SrPbTi$_2$O$_6$ (P4/mmm) / AM05 / V/N 12.1 Å3/atom
Ta$_4$WMo$_3$N$_8$ (C2/m), +2.25% biaxial strain parallel to (010) / GGA-PBEsol / mean density of states in a window of roughly ±0.4 eV centred on E$_F$ 0.423 states/eV per atom / strain energy 21.73 meV per atom / ⟨σ$_∥$⟩ (tension positive) 14.57 GPa
In$_5$Cl$_9$ (R-3c), at p = 6 GPa / GGA-PBEsol / calculated band gap 1.97 eV
HfSSe (P3m1) / rev-vdW-DF2 (remark: without LO-TO splitting) / highest-frequency Γ mode without LO–TO splitting 301 cm-1
TiTaRuCu (F-43m) / GGA-PBE (remark: without LO-TO splitting) / highest-frequency Γ mode without LO–TO splitting 216 cm-1
HfTa3Si4 (Pm) / PET-OMat-S (machine-learned potential) (remark: without LO-TO splitting) / highest-frequency Γ mode without LO–TO splitting 436 cm-1
ordered Mg$_{0.375}$Zn$_{0.625}$O (P3m1), +3% [1-100] uniaxial strain, lateral dimensions fixed / HSE06@PBE / calculated band gap 2.81 eV
YSc2N3 (C2/m) / GGA-PBE / formation energy per atom -1.81 eV per atom
KIn$_2$CSb (P4mm) / r²SCAN / lattice constant a 4.604 Å / lattice parameter c 6.662 Å / mass density 4.733 g/cc / nearest-neighbor distance averaged over all atoms 2.590 Å / shortest In nearest-neighbour distance 2.341 Å / largest In–ligand distance in the first coordination shell 2.341 Å
Co2PtO4 (Imma) / PET-OMat-S (machine-learned potential) (remark: not the ground state) / V/N 11.5 Å3/atom
Co$_3$PtGeSi$_3$ (R3), -1.2% biaxial strain parallel to (0001) / RPBE / mean density of states in a window of roughly ±0.2 eV centred on E$_F$ 0.456 states/eV per atom
Ru$_2$AsSi (Fm-3m) / LDA / formation energy per atom -0.26 eV per atom
In$_2$Ga$_2$SeTe$_3$ (Fmm2) / PET-OMAD-S (machine-learned potential) / formation energy per atom -0.31 eV per atom
Rb$_2$MnTe$_2$ (Ibam), -0.75% biaxial strain parallel to (001) / PET-OMat-S (machine-learned potential) / strain energy 0.459 meV per atom / ⟨σ$_∥$⟩ (tension positive) -0.247 GPa
D03 Mn$_3$Ga, treated as non-magnetic / WC / mean density of states in a window of roughly ±0.4 eV centred on E$_F$ 1.658 states/eV per atom / energy difference ΔE with respect to the ferromagnetically initialised state 68.02 meV per Mn atom
ordered Sc$_{0.8}$In$_{0.2}$N (I4/mmm) / SevenNet-l3i5+D3(BJ) (machine-learned potential) / V/N 11.5 Å3/atom
Sr$_2$HfTiO$_6$ (Pmm2) / r²SCAN / m$_e$* 1.79 m0
aluminum nitride (AlN), +3.6% shear deformation between [0001] and [1-100] / HSE / calculated minimum direct band gap 5.335 eV [experiment: unstrained AlN (wurtzite, P63mc): band gap 6.2 eV (298 K)]
ordered Sn$_{0.3}$Si$_{0.7}$ (Imm2) / GLLB-SC / hole conductivity effective mass (directional harmonic mean) 0.178 m0
silica (SiO$_2$) (I4$_1$/amd) / rigid-ion Morse (force field) (remark: doubtful: it relaxed to a cell whose proportions differ from the given one's by over 8%) / K$_0$ 261 GPa [experiment: SiO2 (amorphous, silica glass): bulk modulus 37 GPa]
W$_3$Nb (Cmmm) / WC / mean density of states in a window of roughly ±0.2 eV centred on E$_F$ 0.400 states/eV per atom / average Fermi velocity 7.444 10⁵ m/s
ordered GaTe$_{0.5}$Se$_{0.5}$ (P-6m2), -2.4% biaxial strain parallel to (0001) / HSE / calculated minimum direct band gap 1.357 eV [experiment: GaTe0.5Se0.5 (alloy, monoclinic, C2/m): band gap 1.8 eV (nanostructure, photoluminescence)]
titanium monosilicide (TiSi) (Cmmm), +1% biaxial strain parallel to (001) / SCAN / mean density of states in a window of roughly ±0.2 eV centred on E$_F$ 0.560 states/eV per atom / strain energy 1.423 meV per atom / ⟨σ$_∥$⟩ (tension positive) 1.585 GPa
Al$_2$InGaSe$_6$ (P-3m1) / r²SCAN / V/N 24.2 Å3/atom
HfZrTi$_2$Ge$_4$Si$_4$ (C2), ε_[100] = -2.4%, uniaxial / GGA-PBEsol / V/N 15.5 Å3/atom
ordered W$_{0.5}$Mo$_{0.5}$N (P-3m1) / GGA-PBE (remark: without LO-TO splitting) / highest-frequency Γ mode without LO–TO splitting 595 cm-1
tsumoite (bismuth monotelluride) / GFN1-xTB (tight binding) / elastic stiffness coefficient c$_{44}$ 57.87 GPa / polycrystalline Poisson's ratio ν (Hill average) 0.334
TiZn (Pm-3m), on the lattice of TiFe / GGA-PBEsol / nearest-neighbor distance averaged over all atoms 2.522 Å / mean bond length between the Zn site and its 8 nearest neighbours 2.522 Å
ordered Sn$_{0.5}$Ge$_{0.5}$O$_2$ (Cmmm), +2% (001) biaxial strain, out-of-plane dimension fixed / GGA-PBE / nearest-neighbor distance averaged over all atoms 1.981 Å / shortest O nearest-neighbour distance 1.958 Å / largest O–ligand distance in the first coordination shell 2.160 Å
Ga3AlAs4 (I-42m), +1.5% biaxial strain in the (100) plane, other dimensions held / PET-OMat-S (machine-learned potential) / lowest optical-branch frequency at the BZ center (negative for an imaginary mode) 79.91 cm-1
WTiO4 (Pmn21) / LDA (VWN) / calculated band gap 0.00 eV
Co$_3$SeSn$_2$S (R3m) / GGA-PBEsol / mean density of states in a window of roughly ±0.2 eV centred on E$_F$ 0.513 states/eV per atom / spin polarization ratio near the Fermi energy 37.34 % / max. atomic spin moment m$_s$ 0.314 Bohr magnetons